DFT results

K3AcI6 in C2
functional: r²SCAN+rVV10
net moment: 0.0 μB per atom

tetragonal RbCaF3
functional: r²SCAN
density: 3.47 g/cm³
energy above competing phases: -9 meV/atom
cohesive energy: 4.82 eV/atom
observed: RbCaF3 (cubic perovskite, Pm-3m): density 3.429 g/cm³ (298 K, X-ray density)

Zr7B10N2 in R-3m
functional: r²SCAN
net moment: 0.0 μB per atom

CsTa(BO3)2 in R3m
functional: r²SCAN
remark: without LO-TO splitting
top optical phonon: 1229 cm⁻¹

Ba2PdHg in Amm2
functional: r²SCAN
energy of formation: -0.6 eV per atom

orthorhombic BaF2 in Pnma
functional: G₀W₀@r²SCAN (with r²SCAN's spin-orbit coupling added)
calculated least direct gap by G0W0 with spin-orbit coupling: 11.00 eV
calculated excess of the least direct gap over the band gap by G0W0 with spin-orbit coupling: 0.00 eV

γ-Na2MoO4
functional: r²SCAN, of the electrons alone, at long wavelengths
refractive index: 1.627
birefringence: 0.061
observed: Na2MoO4 (Fd-3m): refractive index 1.714 (powder, at 589 nm, grain immersion)

Pb2Re(CN)5 in Imm2
functional: r²SCAN+rVV10
volume: 20 Å³ per atom

Y3Ge3Si2 in P-62m
functional: r²SCAN
lowest plasma frequency of any direction: 3.50 eV
highest plasma frequency of any direction: 3.70 eV
root-mean-square Fermi velocity: 4.69 10⁵ m/s
resistivity times mean free path: 19.8 10⁻¹⁶ Ω m²
resistivity times mean free path, along the best axis: 17.4 10⁻¹⁶ Ω m²
resistivity times mean free path, along the worst axis: 21.3 10⁻¹⁶ Ω m²

CsLaSnSe4 in P21
functional: r²SCAN+rVV10
calculated least direct gap: 2.18 eV

K2ZnTiSe4 in P21
functional: r²SCAN+rVV10
net moment: 0.0 μB per atom

CsPtH in Cmcm
functional: r²SCAN
energy of formation: -0.3 eV per atom